DFT results

## quartz-type gallium phosphate
HSE06 results
theoretical band gap: 6.70 eV
lab value: band gap 7.1 eV

## La2CoMn6Rh7O24 (R-3)
HSE06 results
theoretical band gap: 2.34 eV